Simulation summary

| Formula | Symmetry | System | Method | Remark | Result | lab value |
|---|---|---|---|---|---|---|
| ordered MgSn₀.₅Si₀.₅N₂ | I-4, #82 | - | DFT (PBEsol) | - | elastic constant C13 131.2 GPa; elastic constant C33 185.5 GPa; elastic constant C44 124.3 GPa; Poisson's ratio (Hill average) 0.284; longitudinal speed of sound in a polycrystal 7.712 km/s; transverse speed of sound in a polycrystal 4.234 km/s | - |
| B1 YSb(001) slab | - | 6.1 Å thick film | DFT (PBEsol) | - | surface energy 0.63 J/m2 | - |
| ordered Cs₀.₆K₀.₄Cl(110) slab | P4/mmm, #123 | 8.6 Å thick film | DFT (PBE) | - | computed smallest direct gap 4.128 eV | - |
| Ti₂HgSn | - | thin (110)-oriented layer, t_film ≈ 7 Å, surface ∥ parent {101}_tet, Zn replacing the outermost Hg | DFT (PBEsol) | - | work function 4.23 eV | - |
| Ni₃Fe(100) slab | Pmmn, #59 | 4.0 Å thick film | DFT (PBE) | doubtful: it includes the strain energy of another functional's geometry | surface energy 2.37 J/m2 | - |
| cubic perovskite CaTiO₃ | - | neutral calcium-site vacancy, 40-atom cell, μi = μi(pure element) | DFT (PBEsol) | - | formation energy 8.08 eV | - |
| IrRu | C2/m, #12 | - | DFT (PBE) | doubtful: it includes the strain energy of another functional's geometry | formation energy -0.02 eV/atom | - |
| Ca₄PSbI₂ | C2/m, #12 | - | DFT (PBE) | - | volume 32.8 Å³/atom | - |
| MnAlO₃ | P-1, #2 | - | hybrid DFT (HSE06) | - | computed widest gap near the Fermi level 3.412 eV; computed gap between filled and empty levels 3.412 eV; largest spin moment on one atom 3.254 μB | - |
| ZrSnS4 | P3m1 | Sb substituting for S (site 3 of 4), 2.78% Sb | PBE+D3(BJ) | doubtful: the moment doesn't fit the electron count, so bands are partly filled on this k-mesh | computed widest gap near the Fermi level 0.474 eV; computed gap between filled and empty levels 0.000 eV | - |
| Mg₅ZnO₆ | C2/m, #12 | substitutional aluminum on the magnesium site (site 3 of 3), site fraction 1/10 | PET-OMAD-S+D3(BJ) (machine-learned potential) | - | substitution energy 1.80 eV | - |
| C | - | substitutional boron impurity in a sheet, 5.56% B doping | HSE03 | doubtful: the k-mesh, or the interpolation on it, may be too coarse | work function 5.78 eV | - |
| ordered CdSnAs₁.₅P₀.₅ | C2, #5 | - | PET-OMat-S (machine-learned potential) | - | shear modulus (Hill average) 23.39 GPa; Young's modulus (Hill average) 60.33 GPa; highest zone-centre vibration of the computed cell 301.2 cm⁻¹; energy of mixing from CdSnAs2 and CdSnP2 in the I-42d structure 2.244 meV/atom; Poisson's ratio (Hill average) 0.289; longitudinal speed of sound in a polycrystal 3.899 km/s | - |
| beta-Si₃N₄(0001) slab | - | 7.3 Å thick film | DFT (PBEsol) | doubtful: it includes the strain energy of another functional's geometry | surface energy 2.88 J/m2 | Si3N4 (phase not stated): mean surface energy = 1.8 J/m² (clean powder) |
| CoNi₂Sn₂S₂ | C2/m, #12 | - | DFT (PBEsol) | - | volume 15.5 Å³/atom | - |
| TiCo₂Hg(110) slab | Fm-3m, #225 | 8.6 Å thick film | DFT (r2SCAN) | - | work function 4.58 eV | - |
| ordered Si₀.₅Ge₀.₂₅Sn₀.₂₅ | P3m1, #156 | - | DFT (r2SCAN) | - | lattice constant a 4.072 Å; lattice constant c 6.745 Å; density 4.243 g/cm³; mean distance to the nearest neighbour 2.461 Å; shortest distance between two atoms other than H 2.417 Å | - |
| ordered TiMo₀.₅W₀.₅Ge₂Si₂ | C2, #5 | - | r2SCAN+rVV10 | - | density of states within about 0.4 eV of the Fermi level 0.345 states/eV per atom | - |
| ordered Al₀.₇₅Ga₀.₂₅Se₀.₅S₀.₅ | - | two-dimensional (2D) nanosheet | DFT (PBEsol) | doubtful | ionization energy 5.78 eV | - |
| BN | P-6m2, #187 | neutral nitrogen-site vacancy (site 1 of 2), simulation box of 48 atoms | rev-vdW-DF2 | - | mean outward shift of the defect site's first shell of neighbours -0.100 Å; largest shift of a host atom 0.100 Å | - |
| rock-salt LuN | - | - | hybrid DFT (HSE06) | - | computed smallest direct gap 1.796 eV | smallest direct gap = 1.6 eV (optical interband edge) |
| SrMgC₂O₆ | Pmc2₁, #26 | - | DFT (r2SCAN) | - | hole mass (harmonic mean over directions) 2.374 m_e | - |
| monoclinic Ga₂Se₃ | - | - | RPBE | - | computed band gap 1.12 eV | band gap = 1.96 eV (β, 300 K, indirect, electroabsorption) |
| PbCa₂F₆(10-10) slab | P-3m1, #164 | 10.3 Å thick film | PBE0@PBE | - | computed band gap 6.78 eV | - |
| ordered SnSTe₀.₅Se₀.₅ | P3m1, #156 | neutral tin antisite on the tellurium site (site 2 of 2), 36-atom cell, μi = μi(pure element) | PET-OMat-S (machine-learned potential) | doubtful: it includes the strain energy of another functional's geometry | formation energy -0.32 eV | - |
| ZrPtSi | Pnma, #62 | - | DFT (r2SCAN) | - | lattice constant a 6.633 Å; lattice constant b 3.913 Å; lattice constant c 7.564 Å | a = 6.597, b = 3.902, c = 7.54 Å (powder XRD, on the paper's own axes) |
| GeBi₂Se₂Te₂ | R3m, #160 | - | vdW-DF-C09 | - | computed band gap 0.42 eV | - |
| antiperovskite Sc₃InN | - | substitutional lead on the indium site, 12.5% Pb doping | DFT (r2SCAN) | - | density of states within about 0.4 eV of the Fermi level 0.470 states/eV per atom | - |
| HfGeO₄ | Pc, #7 | - | MACE-MPA-0+D3(BJ) (machine-learned potential) | - | elastic Debye temperature 485.8 K | - |
| ordered In₀.₅Ga₀.₅Se | P6₃mc, #186 | two-dimensional (2D) nanosheet, 1L | PBE+D3(BJ) | - | formation energy -0.44 eV/atom | - |
| ordered PbS₀.₂₅Se₀.₂₅Te₀.₅ | R3m, #160 | substitutional chlorine on the sulfur site, site fraction 1/4 | DFT-LDA | doubtful | substitution energy -0.31 eV | - |
| FeSi-type RuGe(001) slab | - | 9.7 Å thick film | SevenNet-0 (machine-learned potential) | - | surface energy 1.18 J/m2 | - |